Computed values

With PBE, we obtain for tetragonal SiO2 (space group I41/amd) (remark: without LO-TO splitting) a highest-frequency Γ mode without LO–TO splitting of 895 cm^-1. Measurements on SiO2 (P42/mnm) find a highest zone-centre phonon of 966.2 cm⁻¹ (Raman). With PBE, we obtain for orthorhombic ordered W0.5Mo0.5 (space group Cmmm) an average DOS within approximately ±0.2 eV of the Fermi level of 0.541 states/eV per atom, an average vF of 7.523 10⁵ m/s, a polycrystalline shear modulus in the Voigt-Reuss-Hill approximation of 133.0 GPa, an E_Hill of 344.7 GPa, a Poisson's ratio (Voigt–Reuss–Hill average) of 0.296 and a longitudinal acoustic velocity (polycrystalline average) of 5.610 km/s. Calculations on hexagonal TiGeC2 (space group P63mc) (+0.8% (0001) biaxial strain) with LDA (remark: without LO-TO splitting) yield a highest-frequency Γ mode without LO–TO splitting of 764 cm^-1. With PBE+D3(BJ), we obtain for Cs2AgInCl6 double perovskite a lowest zone-center optical phonon frequency (negative if imaginary) of 39.75 cm^-1. Calculations on ε-Ag3Sn (space group Pmmn) (+2.4% biaxial strain in the (010) plane) with PBEsol yield an average DOS within approximately ±0.2 eV of the Fermi level of 0.289 states/eV per atom. Calculations on orthorhombic ordered Al0.5In1.5SbBi (space group Fmm2) with PBE yield a lattice parameter a of 9.644 Å, a b of 9.682 Å, a c of 10.16 Å, a ρ_calc of 7.230 g/cm³, an average nearest-neighbor distance of 2.955 Å and a shortest Al–neighbor distance in the first coordination shell of 2.844 Å. Calculations on AlP (space group P-6m2) (at 2 GPa) with r2SCAN+rVV10 yield an average volume per atom of 16 Å3/atom. Calculations on Cr2GaC MAX phase (space group P63/mmc) (under uniaxial strain of -3% in the [1-100] direction) with PW91 yield an average DOS within approximately ±0.2 eV of the Fermi level of 0.779 states/eV per atom. Calculations on monoclinic scandium lead tantalum oxide (ScPb2TaO6) (space group C2/m) with PBEsol yield a formation energy per atom of -2.5 eV per atom. Calculations on zinc-blende AlAs (space group F-43m) (+0.8% biaxial strain in the (110) plane) with r2SCAN yield a ρ_calc of 3.659 g/cm³, an average nearest-neighbor distance of 2.463 Å, a shortest Al–neighbor distance in the first coordination shell of 2.463 Å, a maximum first-shell Al–neighbour separation r_max of 2.472 Å and a lattice strain Δd/d0 of the (110) planes of -0.446 %. Experimentally, unstrained AlAs (zincblende, F-43m) has a density of 3.7 g/cm³ (298 K). With PBEsol, we obtain for tetragonal copper manganese antimonide (CuMnSb) (space group I-4m2) (+2% (001) biaxial strain) an average DOS within approximately ±0.4 eV of the Fermi level of 0.330 states/eV per atom and a highest spin magnetic moment among all atomic sites of 4.211 μ_B. Measurements on unstrained CuMnSb (F-43m) find an ordered moment of 3.4 μB (for Mn, 10 K, time-of-flight neutron powder diffraction refinement). Calculations on tetragonal manganese iron nitride (MnFe3N) (space group P4/mmm) with LDA yield an average DOS within approximately ±0.2 eV of the Fermi level of 1.002 states/eV per atom, a spin polarisation near the Fermi level of -35.02 % and a highest spin magnetic moment among all atomic sites of 3.042 μ_B. Calculations on trigonal SnReS3Se (space group P3m1) (under uniaxial strain of -1.2% in the [0001] direction) with optB86b-vdW yield an average DOS within approximately ±0.2 eV of the Fermi level of 0.486 states/eV per atom. With PBE, we obtain for orthorhombic barium zirconium titanium oxide (Ba3ZrTi2O9) (space group Pmm2) (under +2.25% shear between [100] and [010]) a strain energy of 2.215 meV/atom and a shear stress of 2.256 GPa. With MACE-MPA-0 (machine-learned potential), we obtain for rhombohedral scandium aluminum oxide (ScAlO3) (space group R3c) (remark: without LO-TO splitting) a highest-frequency Γ mode without LO–TO splitting of 694 cm^-1. With HSEsol, we obtain for rhombohedral ordered Si0.5Ge0.5 (space group R-3m) a computed energy gap of 1.0 eV. Experiment gives Si0.5Ge0.5 (alloy, amorphous) an optical gap of 1.43 eV (film, hydrogenated a-Si,Ge:H, about 50 at.% Ge, magnetron sputtered, Tauc plot). Calculations on orthorhombic vanadium tungsten oxide (VWO5) (space group Pmn21) with WC yield a magnetization M of 0.1 μB per atom. Calculations on monoclinic manganese zinc sulfide (Mn2ZnS3) (space group C2/m) (ordered C2/m structure) with r2SCAN (remark: not the ground state; doubtful: it includes the strain energy of another functional's geometry) yield a total-energy difference E − E(ordered Immm) of -15.57 meV/atom. Calculations on LiBi2NbO6 (space group Pm) (+3% biaxial strain in the (010) plane) with HSE06@PBE yield a computed minimum direct energy gap of 3.775 eV. Calculations on PbSn4Se5 (space group I4/mmm) (+2.25% uniaxial strain along [100], other dimensions held) with PBEsol (remark: doubtful: the k-mesh, or the interpolation on it, may be too coarse) yield an average nearest-neighbor distance of 2.968 Å and a shortest Se–neighbor distance in the first coordination shell of 2.948 Å. With PBEsol, we obtain for a two-dimensional crystal of rhodium oxide (RhO2) (ε_biax = +2% in plane) (remark: without LO-TO splitting) a highest-frequency Γ mode without LO–TO splitting of 531 cm^-1. With PBE, we obtain for monoclinic gallium aluminum oxide (GaAlO3) (space group Cm) a hole effective mass (harmonic mean over directions) of 4.059 m0. Calculations on orthorhombic Fe-Co-Ni compound Fe3Co4Ni5 (space group Pmmm) with PBE yield a lattice parameter a of 3.533 Å, a b of 3.579 Å, a c of 10.54 Å, a ρ_calc of 8.680 g/cm³ and an average nearest-neighbor distance of 2.488 Å. Calculations on orthorhombic platinum palladium silicide (PtPdSi2) (space group Pmc21) with rev-vdW-DF2 yield a computed energy gap of 0.0 eV. With bond-order (force field), we obtain for hexagonal cadmium zinc telluride (Cd2ZnTe3) (space group P63mc) a ΔE relative to the P3m1 ordered structure (33% unlike pairs) of 0.001 meV/atom. With PBE+D3(BJ), we obtain for hexagonal chromium vanadium sulfide (CrVS4) (space group P-6m2) (+1.5% (0001) biaxial strain) a lattice parameter a of 3.120 Å, a c of 11.61 Å, a ρ_calc of 3.922 g/cm³, an average nearest-neighbor distance of 2.322 Å, a shortest V–neighbor distance in the first coordination shell of 2.339 Å and a maximum first-shell V–neighbour separation r_max of 2.339 Å. With PET-OMAD-S (machine-learned potential), we obtain for hexagonal tantalum hafnium carbide (TaHfC2) (space group P-6m2) a formation energy per atom of -0.7 eV per atom. With PBE0@PBE, we obtain for glaserite K1.5Na0.5SO4 (+1.2% (10-10) biaxial strain) a computed energy gap of 8.1 eV. Calculations on TlGaSTe (space group Fmmm) (at 1 GPa) with SevenNet-l3i5 (machine-learned potential) yield an average volume per atom of 27 Å3/atom. With PBE, we obtain for orthorhombic ZrGe3O8 (space group C222) (remark: doubtful) a hole effective mass (harmonic mean over directions) of 2.872 m0. Calculations on orthorhombic SnSi2O6 (space group C222) (-1.5% (100) biaxial strain) with HSE06@PBE yield a computed minimum direct energy gap of 5.098 eV. With PW91, we obtain for MnSb (space group Cmcm) an average DOS within approximately ±0.4 eV of the Fermi level of 0.670 states/eV per atom and a highest spin magnetic moment among all atomic sites of 3.338 μ_B. Measurements on MnSb (P63/mmc) find an ordered moment of 3.3 μB (powder, for Mn, 293 K, form factor extrapolated to H = 0, neutron diffraction).